Sr3Cr2O8 (C2/c): calculated and measured properties

### Net moment
| source | value | notes |
|---|---|---|
| r2SCAN+U | 0 μB/atom | calculated |
| experiment | 0.1515 μB | saturation moment per atom, monoclinic, orbitally ordered, single crystal, in a saturating field, 1.5 K, pulsed high-field magnetisation |